First-principles data

rhombohedral Sn4Sb [R-3m, no. 166], (01-18) slab; r²SCAN; surface energy: 0.4 J/m2
monoclinic Pb4Hf3TiO12 [Pc, no. 7]; r²SCAN; high-frequency dielectric constant ε_∞ (r2SCAN): 5.59
monoclinic Po3Se4 [C2/c, no. 15]; r2SCAN+rVV10; plasma energy along the b direction: 3.39 eV; Drude plasma frequency for E ∥ c: 4.72 eV; ħω_p (largest principal component): 4.79 eV
orthorhombic Sc2Ti3Ni4CuSn4Sb [Imm2, no. 44]; HSE06; calculated band gap E_g: 0.3 eV
monoclinic Ba3Al2ThO8 [Pc, no. 7]; HSE06; calculated smallest direct gap: 5.82 eV
orthorhombic MoO3 [Pbcm, no. 57]; r2SCAN+U; ρ_calc: 4.45 g/cm3; energy relative to competing phases: 6 meV/atom [lab value: MoO3 (Pnma): density 4.69 g/cm³ (298 K)]
tetragonal Ca2BiMnSe4 [P4/mmm, no. 123], wavelength: 633, thickness: 10; r2SCAN+rVV10; a* value: -12; b* color value (+ yellow, − blue): -26; chroma √(a*² + b*²): 29; planar-surface α_s: 47 %; daylight transmittance at a film thickness of 10 nm: 83 %; average 400–700 nm optical absorption per particle volume for a small spherical nanoparticle in water: 9.9 μm² per μm³
monoclinic TaNbSiTe4 [P2_1/c, no. 14]; r2SCAN+rVV10; vdW-corrected r2SCAN phonon thermal conductivity κ_ph in the direction of best heat conduction at 300 K: 18.4 W m⁻¹ K⁻¹
triclinic Ag2TiO3 [P-1, no. 2]; r2SCAN+U; cell volume per atom: 13 A^3/atom [lab value: Ag2TiO3 (C2/c): volume 13.18 Å³/atom (diffraction)]
tetragonal RhIrTeO6 [P4_2nm, no. 102], (101) slab; r²SCAN; surface energy: 1.2 J/m2
orthorhombic B4O3N2 [Fmm2, no. 42]; r2SCAN+rVV10; net magnetization: 0.0 μB per atom
tetragonal InTa(CN2)F4 [I-4m2, no. 119]; HSE06; heat of formation: -1.8 eV/atom
hexagonal NaTaTe2 [P6_3/mmc, no. 194]; r²SCAN; heat of formation: -0.6 eV/atom
monoclinic BaSiC [P2, no. 3]; r²SCAN; ρ_calc: 3.73 g/cm3; energy relative to competing phases: 148 meV/atom; crystal binding energy relative to isolated atoms: 5.00 eV/atom
Mn4AsTe2 [I4/mmm]; r²SCAN; K_0: 18 GPa
orthorhombic AlWO4 [Pmn2_1, no. 31], (010) slab; r2SCAN+U; IP: 7.4 eV
Ba2SrLaZr2Ti2N8 [P4mm]; r2SCAN+rVV10; difference in %R between polarizations (λ = 1550 nm): 68 points
cubic AgZn3 [Pm-3m, no. 221]; r2SCAN, from the Fermi surface; direction-averaged plasma frequency: 9.41 eV
hexagonal Na6BeO4 [P6_3mc, no. 186]; a fit to the RPA's screening (on r2SCAN's bands); range-separation parameter μ: 1.27 Å⁻¹
tetragonal Ta2VRe2 [P4/mmm, no. 123], (103) slab; r²SCAN; WF: 4.4 eV
rhombohedral In2Sb2Te3 [R-3m, no. 166], start: r²SCAN; G0W0 from r2SCAN; hot-electron lifetime at 2 eV (G0W0): 10.9 fs; mean free path for inelastic scattering of 2 eV electrons at the G0W0 level: 4.1 nm; G0W0 hole lifetime at 2 eV: 6.0 fs; inelastic scattering length of holes at 2 eV in the G0W0 approximation: 3.9 nm; mean free path for inelastic scattering of 5 eV electrons at the G0W0 level: 2.0 nm
hexagonal VS [P6_3/mmc, no. 194], temperature: 300; Boltzmann equation in r2SCAN+rVV10 (remark: without scattering by spins); average κ_lat (r2SCAN+vdW, 300 K): 25.4 W m⁻¹ K⁻¹; 300 K lattice thermal conductivity (LTC) in the lowest-κ direction from r2SCAN Boltzmann transport calculations: 23.13 W m⁻¹ K⁻¹; κ_L,max/κ_L,min at 300 K (r2SCAN, BTE): 1.29
zinc-blende GaP [F-43m], (331) surface; r2SCAN+rVV10 (remark: may be polar); surface energy: 1.4 J/m2 [lab value: GaP (F-43m): surface energy 2.6 J/m² (single crystal, (100) face, indentation bend fracture)]
tetragonal Rb2Zn2P2Cl [I4/mmm, no. 139]; GGA-PBEsol; K_0: 33 GPa